Bi2In4Ba (space group P42/mnm, #136) / PBEsol / DOS near EF (about ±0.4 eV): 0.482 states/eV per atom
Sc4SeS3 (space group Cmmm), P substituting for S (site 1 of 2), 1 in 12 / r2SCAN+SOC / DOS near EF (about ±0.4 eV): 0.474 states/eV per atom
GaBPSb (space group Cm), Se substituting for P (next to 1 B), 1 in 6 / EV93 / DOS near EF (about ±0.4 eV): 0.176 states/eV per atom
CuMoTi2 (space group P4/mmm, #123), manganese at the titanium position, sublattice concentration 1/16 / WC / DOS near EF (about ±0.4 eV): 0.983 states/eV per atom / spin polarisation in the vicinity of the Fermi level: -0.40 % / cell spin magnetic moment: 2.559 μ_B / largest atomic spin magnetic moment: 2.828 μ_B
Y8GeTe3Se3 (space group R-3m, #166), iodine at the tellurium position, sublattice concentration 1/6 / optPBE-vdW / DOS near EF (about ±0.4 eV): 0.475 states/eV per atom
ZnIr2Y3Mg3 (space group P31m, #157) / BEEF-vdW / DOS near EF (about ±0.4 eV): 0.652 states/eV per atom
half-Heusler PtYbSb / PBEsol / DOS near EF (about ±0.4 eV): 5.484 states/eV per atom
CoLa2CaO6 (space group R-3, #148) / PBEsol / DOS near EF (about ±0.4 eV): 0.399 states/eV per atom / spin polarisation in the vicinity of the Fermi level: -87.98 % / largest atomic spin magnetic moment: 0.763 μ_B
Co2Sc2Si (space group C2/m, #12) / N12 / DOS near EF (about ±0.4 eV): 0.971 states/eV per atom
LaPtCu4 (space group F-43m), neutral Cu vacancy, 24-atom cell / OFR2 / DOS near EF (about ±0.4 eV): 0.455 states/eV per atom
Ni2PdIrSi2 (space group P4mm, #99), neutral nickel vacancy, simulation box of 24 atoms / PBEsol / DOS near EF (about ±0.4 eV): 0.417 states/eV per atom
CuPt3Sc2Si4 (space group P-4m2, #115), neutral platinum vacancy (12-fold site), simulation box of 40 atoms / PBEsol / DOS near EF (about ±0.4 eV): 0.450 states/eV per atom
Mn5Si3-type Zr5Si3 (space group P63/mcm, #193), indium at the zirconium position (15-fold site), sublattice concentration 1/20 / HSE06 / DOS near EF (about ±0.4 eV): 0.403 states/eV per atom
Ga2Ni2Ca (space group I4/mmm, #139), neutral nickel vacancy, simulation box of 25 atoms / HSE06 / DOS near EF (about ±0.4 eV): 0.430 states/eV per atom
GaNb4Te6Se2 (space group Imm2, #44), neutral niobium on the tellurium site (site 2 of 3), simulation box of 26 atoms / HLE17 / DOS near EF (about ±0.4 eV): 0.511 states/eV per atom
TiNbRu2 (space group P4/mmm), neutral Nb vacancy, 32-atom cell / PBEsol / DOS near EF (about ±0.4 eV): 0.577 states/eV per atom
TaNb2AlB8 (space group P6/mmm), W substituting for Ta, 1 in 4 / PBEsol / DOS near EF (about ±0.4 eV): 0.255 states/eV per atom
Sc3MgN (space group Pm-3m, #221), neutral magnesium vacancy, simulation box of 35 atoms / LDA / DOS near EF (about ±0.4 eV): 0.905 states/eV per atom
Ti2La5O12 (space group C2/m, #12) / HSE06 / DOS near EF (about ±0.4 eV): 0.591 states/eV per atom
Zn4TiZr5 (space group P4/mmm, #123), neutral zinc vacancy (site 1 of 2), simulation box of 40 atoms / PBEsol / DOS near EF (about ±0.4 eV): 0.907 states/eV per atom
fluorite-type Sn2Pt, copper at the platinum position, 12.5% Cu substitution / r2SCAN / DOS near EF (about ±0.4 eV): 0.326 states/eV per atom
Ga3AgSr2Ge4 (space group P-4m2, #115), neutral gallium self-interstitial, simulation box of 30 atoms / r2SCAN / DOS near EF (about ±0.4 eV): 0.266 states/eV per atom
RuWO4 (space group Cmmm, #65), neutral ruthenium on the tungsten site, simulation box of 24 atoms / optB88-vdW / DOS near EF (about ±0.4 eV): 0.491 states/eV per atom
AlFe (space group Pm-3m, #221) / PBEsol / DOS near EF (about ±0.4 eV): 1.161 states/eV per atom / spin polarisation in the vicinity of the Fermi level: -58.73 % / largest atomic spin magnetic moment: 0.725 μ_B; vs expt.: ordered moment = 0 μB (for Fe)
WPt3 (space group P63/mmc) / HISS / DOS near EF (about ±0.4 eV): 0.412 states/eV per atom
InSb-IV (space group Cmcm, #63), iron at the indium position (site 2 of 2), sublattice concentration 1/12 / r2SCAN (remark: doubtful: the cells may differ in a second way, such as a distortion that only some of them made, so their differences needn't come from the stated change) / DOS near EF (about ±0.4 eV): 0.393 states/eV per atom
Sc4Sb3Te (space group Cmmm, #65), neutral boron interstitial defect, simulation box of 32 atoms / r2SCAN / DOS near EF (about ±0.4 eV): 0.376 states/eV per atom
TiNb5Mo4Co2 (space group I4mm) / HSE06 / DOS near EF (about ±0.4 eV): 0.596 states/eV per atom
Hf2Ge (space group I4/mcm, #140), vanadium at the germanium position, sublattice concentration 1/8 / rev-vdW-DF2 / DOS near EF (about ±0.4 eV): 0.726 states/eV per atom
Mo3Ir (space group Pm-3n), Hf substituting for Mo, 8.33% Hf / r2SCAN (remark: doubtful) / DOS near EF (about ±0.4 eV): 1.046 states/eV per atom
La2Rh4InSn3 (space group P-4m2), neutral Rh interstitial, 30-atom cell / r2SCAN / DOS near EF (about ±0.4 eV): 0.550 states/eV per atom
Zn2LaGeN (space group Cmcm, #63) / AM05 / DOS near EF (about ±0.4 eV): 0.154 states/eV per atom